Simulation summary

When Cd<sub>4</sub>ZnBe<sub>3</sub>S<sub>8</sub> in Pc, #7 is calculated with G0W0 with spin-orbit coupling, the calculated E<sub>gap</sub> is 3.72 eV.
We ran r2SCAN+D4 on SbSiTe3 in R-3 and found that its calculated E<sub>gap</sub> is 0.77 eV. When it is measured, the band gap is 0.6 eV (powder, optical absorption edge).